Calculated properties

Ti3Mo2Pt (space group Cmmm) was studied in r²SCAN, where its R(450 nm) equals 54 %, its R(550 nm) equals 57 %, its R(633 nm) equals 61 % and its R(650 nm) equals 61 %.

Ba3SrSi2O8 (space group P-3m1) was studied in HSE, where its calculated band-gap energy equals 6.17 eV.

Within r2SCAN+U, MgNb4VO12 (space group P1) is found to have a zz component of the Mg electric-field-gradient tensor in its principal axis system of -1.20 ×10²¹ V/m², a magnesium electric field gradient (EFG) asymmetry parameter of 0.61, a Mg quadrupolar coupling constant C_Q (absolute value) of 5.75 MHz, a Mg NQR frequency ν_NQR (highest line) of 1.62 MHz, a zz component of the V electric-field-gradient tensor in its principal axis system of -2.70 ×10²¹ V/m² and a vanadium electric field gradient (EFG) asymmetry parameter of 0.53.

Li2Hg2TeO6 (space group C2/m) was studied in r2SCAN shifted to the HSE06 gap, where its photon energy hν at the 1 per micron onset of direct absorption equals 3.75 eV, its calculated absorption onset relative to the band gap equals 0.46 eV, its photon energy hν at the 10 per micron onset of direct absorption equals 4.49 eV, its direct-transition absorption coefficient α(589 nm) equals 0.00 per μm and its limiting efficiency of a 0.5-micrometre-thick solar cell based on the direct absorption spectrum equals 0.3 %.

Within r²SCAN, K2ThF6 (space group P-62m) is found to have a non-SOC r2SCAN band gap of 7.25 eV.

Within GW (G₀W₀@r2SCAN), CdMn2O4 (space group I4_1/amd) is found to have a calculated smallest direct gap of 2.47 eV, a calculated SOC-corrected band gap of 2.33 eV, a Z factor at the valence band edge of 0.70 and a CBM quasiparticle weight Z of 0.70.

Within r²SCAN, Na6UMo4O18 (space group P-1) is found to have a calculated band-gap energy of 2.67 eV.

Ca2Mo3O8 (space group P-1) was studied in r2SCAN+U, where its rigidity modulus equals 48.5 GPa, its elastic modulus (E) equals 129 GPa, its Poisson's ratio equals 0.33, its mass per unit volume equals 4.72 g/cm³, its bulk modulus equals 123 GPa and its universal anisotropy equals 0.57.

La2O2(O2) (space group C2/m) was studied in r²SCAN, where its energy separation between the two highest valence bands equals 0.06 eV.

Cs2ZrAs2 (space group Ibam) was studied in r²SCAN, where its non-SOC r2SCAN band gap equals 0.90 eV.

SrCaCu2O4 (space group Amm2) was studied in r²SCAN, where its bulk modulus equals 107 GPa.

TlI2Br6 (space group C2/c) was studied in r2SCAN+rVV10, where its formation energy from the elements equals -0.24 eV per atom.

Within r²SCAN, SrPd4Ga2Al (space group R-3m) is found to have a R(450 nm) of 47 %, a R(550 nm) of 62 %, a R(633 nm) of 73 % and a R(650 nm) of 74 %.

Within r²SCAN, Ce3Ru4Al12 (space group P6_3/mmc) is found to have a R(450 nm) of 47 %, a R(550 nm) of 50 %, a R(633 nm) of 50 % and a R(650 nm) of 51 %.

Within r2SCAN+rVV10, Nb2PtSe2S4 (space group C2/m) is found to have an average Bader volume of Pt of 19.0 Å3, an average Bader volume of Nb of 12.1 Å3, an average Bader volume of Se of 25.2 Å3 and an average Bader volume of S of 22.3 Å3.

Within r²SCAN, Sr3Pt2P4 (space group C2/m) is found to have a density of states at the Fermi level with spin-orbit coupling of 0.39 per eV per atom.

Within r2SCAN+rVV10, Sb4Te2S (space group R-3m) is found to have a L* value of 83, a CIELAB a* of -2, a CIE 1976 b* coordinate of -3 and a CIELAB chroma C* of 4.

Within r²SCAN, SrMg2In3 (space group Cmcm) is found to have a hyperbolic window width of 0.00 eV and an average interband ε₂ between 800 and 2500 nm of 44.

Within r2SCAN+U+rVV10, KTlV2Br8 (space group R-3) is found to have a magnetic moment of 0.00 Bohr magnetons per atom.

Rb2NbTe2S (space group P-1) was studied in r2SCAN+rVV10, where its zz component of the Nb electric-field-gradient tensor in its principal axis system equals 10.4 ×10²¹ V/m², its niobium electric field gradient (EFG) asymmetry parameter equals 0.83, its Nb quadrupolar coupling constant C_Q (absolute value) equals 80.8 MHz, its Nb NQR frequency ν_NQR (highest line) equals 12.7 MHz, its zz component of the S electric-field-gradient tensor in its principal axis system equals -2.31 ×10²¹ V/m² and its sulfur electric field gradient (EFG) asymmetry parameter equals 0.96.

Within r²SCAN, YZrFe4Si4 (space group P4/mmm) is found to have an interband contribution to ε_2 at 0.5 eV of 58, an interband contribution to ε_2 at 0.75 eV of 37, an interband contribution to ε_2 at 1 eV of 30, an interband contribution to ε_2 at 1.25 eV of 25, an interband contribution to ε_2 at 1.5 eV of 21 and an interband contribution to ε_2 at 2 eV of 16.

Within r²SCAN, FeNi4Ir2 (space group C2/m) is found to have a rigidity modulus of 105 GPa, an elastic modulus (E) of 275 GPa, a Poisson's ratio of 0.31, a mass per unit volume of 13.4 g/cm³, a bulk modulus of 236 GPa and a universal anisotropy of 0.81.

Within r²SCAN, dolomite-type MgCd(CO3)2 is found to have a mean atomic volume of 10.3 A^3/atom. Experimentally, it has a volume of 10.30 Å³/atom (diffraction).

Sr3LaCu2O8 (space group Amm2) was studied in r²SCAN (remark: metallic, and in good metals electrons carry most of the heat), where its Pugh's ratio B/G equals 1.90, its longitudinal sound velocity equals 6.18 km/s, its v_t equals 3.44 km/s, its average elastic wave velocity v_m equals 3.83 km/s, its Debye temp. equals 485 K and its κ_L,min equals 1.3 W/(m K).

La3Pt3Ga8 (space group C2/m) was studied in r²SCAN, where its Bader partial charge averaged over La sites equals 1.48 e, its Bader partial charge averaged over Pt sites equals -1.43 e and its Bader partial charge averaged over Ga sites equals -0.02 e.

Within r2SCAN+rVV10, RaN (space group C2/m) is found to have a largest local spin moment inside an integration sphere of 0.24 μ_B.

Ca2Pt7GaAs3 (space group I-4m2) was studied in r²SCAN, where its hyperbolic window width equals 0.00 eV and its average interband ε₂ between 800 and 2500 nm equals 35.

Within r²SCAN, Sn2AsS (space group R-3m) is found to have an interband contribution to ε_2 at 0.5 eV of 14, an interband contribution to ε_2 at 0.75 eV of 3.0, an interband contribution to ε_2 at 1 eV of 1.3, an interband contribution to ε_2 at 1.25 eV of 2.4, an interband contribution to ε_2 at 1.5 eV of 5.5 and an interband contribution to ε_2 at 2 eV of 56.

Within r2SCAN shifted to the HSE06 gap, K3MoH8 (space group I-42m) is found to have a photon energy hν at the 1 per micron onset of direct absorption of 3.11 eV, a calculated absorption onset relative to the band gap of 0.11 eV, a photon energy hν at the 10 per micron onset of direct absorption of 4.89 eV, a direct-transition absorption coefficient α(589 nm) of 0.00 per μm and a limiting efficiency of a 0.5-micrometre-thick solar cell based on the direct absorption spectrum of 0.9 %.

Within r²SCAN, Y2MgRu (space group P4/mmm) (remark: metallic, and in good metals electrons carry most of the heat) is found to have an electron thermal conductivity k_e at room temperature (WF law) of 36 W/(m K), a Pugh's ratio B/G of 2.02, a longitudinal sound velocity of 4.30 km/s, a v_t of 2.35 km/s, an average elastic wave velocity v_m of 2.62 km/s, a Debye temp. of 269 K and a κ_L,min of 0.60 W/(m K).

K3ZnH5 (space group I4/mcm) was studied in r²SCAN, where its first-order pressure coefficient of the electronic gap equals -11.1 meV/GPa, its calculated dE_g/d ln V equals 0.20 eV, its calculated a_V (lowest direct gap) equals 0.00 eV and its bulk modulus equals 18.0 GPa.

MgRuSb (space group P4/nmm) was studied in r²SCAN, where its plasma energy ħω_p equals 3.70 eV, its √⟨v_F²⟩ equals 4.03 ×10⁵ m/s, its λ × ρ_0 equals 15.7 ×10⁻¹⁶ Ω m², its ω_p,min equals 2.47 eV, its plasma frequency along the direction where it is highest equals 4.18 eV and its ρ × λ (best axis) equals 12.9 ×10⁻¹⁶ Ω m².